Computed values

| crystal | symmetry | case | functional | volume [Å^3/atom] | experiment |
|---|---|---|---|---|---|
| GaAlN$_2$ | P3m1 | +1.5% biaxial strain in the (11-20) plane | DFT-LDA | 10.9 | - |
| HfSn$_3$O$_8$ | Pmmm | +3% biaxial strain in the (010) plane | GGA-PBE | 13.5 | - |
| γ-Ge$_3$N$_4$ | Fd$\bar{3}$m | +0.75% biaxial strain in the (001) plane | GGA-PBEsol | 10.0 | - |
| SrZrO$_3$ | Imma | - | GGA-PBEsol | 15.3 | SrZrO3 (Pnma): volume 13.79 Å³/atom (diffraction) |